Formula; Symmetry; Case; Functional; Remark; Result; observed
Mg3ZnGe2O8; R-3m, rhombohedral; -; evGW0@r2SCAN; -; "calculated largest gap near E_F 5.518 eV; calculated energy of the lowest unoccupied state relative to the highest occupied state 5.518 eV"; -
Ag2Al2STe3; C2, monoclinic; -; DFT-HSE06; -; "calculated largest gap near E_F 2.179 eV; calculated energy of the lowest unoccupied state relative to the highest occupied state 2.179 eV"; -
ZrSe2 (zirconium(IV) selenide); P63mc, hexagonal; -; CAM-B3LYP; -; "calculated largest gap near E_F 3.719 eV; calculated energy of the lowest unoccupied state relative to the highest occupied state 3.719 eV"; ZrSe2 (P-3m1): band gap 1.12 eV (single crystal, optical absorption)
AgHg2BSe4; I-4; K substituting for Ag, 1 in 4; DFT-HSE06; -; "calculated largest gap near E_F 0.641 eV; calculated energy of the lowest unoccupied state relative to the highest occupied state 0.641 eV"; -
GaAl6P6As; R3m, rhombohedral; -; HISS; -; "calculated largest gap near E_F 2.337 eV; calculated energy of the lowest unoccupied state relative to the highest occupied state 2.337 eV"; -
Ag2H2OFI; P21, monoclinic; S-for-F substitution (SF), 1-in-4 replacement; DFT-PBEsol; -; "calculated largest gap near E_F 0.822 eV; calculated energy of the lowest unoccupied state relative to the highest occupied state 0.026 eV"; -
fergusonite lutetium orthoniobate; C2/c, monoclinic; Ag-for-Nb substitution (AgNb), 1-in-4 replacement; DD-r2SCANH; doubtful; calculated largest gap near E_F 2.872 eV; -
Mg2Zn5O7 (magnesium zinc oxide); Imm2, orthorhombic; -; DFT-HSE06; -; "calculated largest gap near E_F 2.856 eV; calculated energy of the lowest unoccupied state relative to the highest occupied state 2.856 eV"; -
ZnSnGe2O7; C2, monoclinic; Si-for-Sn substitution (SiSn), 1-in-4 replacement; DFT-HSE06; -; "calculated largest gap near E_F 4.165 eV; calculated energy of the lowest unoccupied state relative to the highest occupied state 4.165 eV"; -
Ga5Al3AsSb7; Pmm2, orthorhombic; neutral antisite Ga on the Al sublattice (GaAl) (site 3 of 3), 32-site supercell; PBE0; -; "calculated largest gap near E_F 1.533 eV; calculated energy of the lowest unoccupied state relative to the highest occupied state 1.533 eV"; -
VPO4F; C2/c; Fe substituting for V, 1 in 4; DFT-HSE06; doubtful; calculated largest gap near E_F 1.344 eV; -
SnHgS2 (tin mercury sulfide); P3m1, trigonal; Br-for-S substitution (BrS) (site 1 of 2), 1-in-18 replacement; DFT-HSE06; doubtful: it relaxed to a cell whose proportions differ from the given one's by over 8%; "calculated largest gap near E_F 0.435 eV; calculated energy of the lowest unoccupied state relative to the highest occupied state 0.000 eV"; -